Calculated properties

Formula & Space group & System & measured & Theory & Remark & Result \\
\hline
Ge2SbGaTe5 & P3m1 & In substituting for Ge (site 1 of 2), 12.5% In & - & rev-vdW-DF2 & - & DOS near E_F (about ±0.4 eV) 0.322 states/eV per atom \\
Ba2IrO4 & I4/mmm & Ba_i^{0}, 35-atom cell & - & GGA-PBEsol & doubtful & DOS near E_F (about ±0.4 eV) 0.333 states/eV per atom \\
Si8C7Ge & Pm & V_Si^{0} (site 4 of 8), 32-atom cell & - & GGA-PBE & - & DOS near E_F (about ±0.4 eV) 0.133 states/eV per atom \\
Pt3SSe5 & P3m1 & Sb substituting for S, 1 in 4 & - & GFN1-xTB (tight binding) & - & DOS near E_F (about ±0.4 eV) 0.333 states/eV per atom \\
ZrN & I4/mmm & C_N, under -0.75% of biaxial strain in the (001) plane, 12.5% C & - & GGA-PBE & - & DOS near E_F (about ±0.4 eV) 0.312 states/eV per atom \\
Cu3Al5 & Pmm2 & Ga_Al (site 3 of 4), 10% Ga & - & GGA-PBE & - & DOS near E_F (about ±0.4 eV) 0.332 states/eV per atom \\
Ti2MnCo & Fm-3m & neutral Mn-on-Co antisite, 32-atom cell & - & r2SCAN+rVV10 & - & DOS near E_F (about ±0.4 eV) 0.396 states/eV per atom \\
FeCoPdNi & Pmmm & Au substituting for Ni, 25% Au & - & MS2 & - & DOS near E_F (about ±0.4 eV) 0.422 states/eV per atom; spin polarization P close to the Fermi level -33.35 %; total spin magnetic moment of the cell 23.42 μB; max. atomic spin moment m_s 3.078 μB \\
Mo2Re2SeS7 & - & sheet & - & GGA-PBE & - & DOS near E_F (about ±0.4 eV) 0.346 states/eV per atom; E_mix (reference: MoReS4 and MoReSe4 sheets of the same type) -6.671 meV per atom \\
MnNiGe & P6_3/mmc & under -2% of biaxial strain in the (0001) plane (on the ordered crystal's own axes) & - & GGA-PBE & - & DOS near E_F (about ±0.4 eV) 0.663 states/eV per atom; spin polarization P close to the Fermi level -15.86 %; max. atomic spin moment m_s 2.726 μB \\
ordered TiPt3Si3.75Ge0.25 & Cm & - & - & TPSS & - & DOS near E_F (about ±0.4 eV) 0.489 states/eV per atom \\
LiZn5 & P-62m & - & - & WC & - & DOS near E_F (about ±0.4 eV) 0.221 states/eV per atom \\
Ti2NbN3 & P-1 & V_N^{0} (site 3 of 4), 24-atom cell & - & DFT-LDA & - & DOS near E_F (about ±0.4 eV) 0.428 states/eV per atom \\
ullmannite (NiSbS) & - & Sb_S^{0}, 24-atom cell & - & r²SCAN & - & DOS near E_F (about ±0.4 eV) 0.415 states/eV per atom \\
CrMoAs2I2 & - & ultrathin sheet & - & optB88-vdW & doubtful: the cells may differ in a second way, such as a distortion that only some of them made, so their differences needn't come from the stated change & DOS near E_F (about ±0.4 eV) 0.452 states/eV per atom; spin polarization P close to the Fermi level 2.81 %; max. atomic spin moment m_s 2.812 μB \\
LaY & R3m & - & - & GGA-PBE & - & DOS near E_F (about ±0.4 eV) 1.552 states/eV per atom \\
TaMoS2Se2 & P-6m2 & - & - & DFT-LDA & - & DOS near E_F (about ±0.4 eV) 0.439 states/eV per atom \\
ordered Si0.5Ge0.125Sn0.375 & P2 & V_Ge^{0}, 32-atom cell & - & GGA-PBEsol & - & DOS near E_F (about ±0.4 eV) 0.209 states/eV per atom \\
Ta2BP & R-3m & O_i^{0}, 28-atom cell & - & GGA-PBEsol & - & DOS near E_F (about ±0.4 eV) 0.352 states/eV per atom \\
ordered Sr0.25Ca0.75Si2 & C222 & - & - & SCAN & doubtful & DOS near E_F (about ±0.4 eV) 0.254 states/eV per atom \\
Ru2PS2Br & P2_1 & Se_Br, 1 in 4 & - & r²SCAN & doubtful & DOS near E_F (about ±0.4 eV) 0.262 states/eV per atom \\
Pt & Fm-3m & - & plasma energy 5.15 eV (Drude fit by eye to infrared optical constants) & DFT-LDA & - & DOS near E_F (about ±0.4 eV) 1.500 states/eV per atom; direction-averaged Drude plasma frequency 8.862 eV; ⟨ρλ⟩ (orientational average) 3.433 10⁻¹⁶ Ω m² \\
Li2NiIn & F-43m & - & - & GGA-PBE & - & DOS near E_F (about ±0.4 eV) 0.439 states/eV per atom \\
IrCoPd2As2 & Pmn2_1 & Ni_Pd (13-fold site), 25% Ni & - & revPBE & - & DOS near E_F (about ±0.4 eV) 0.474 states/eV per atom \\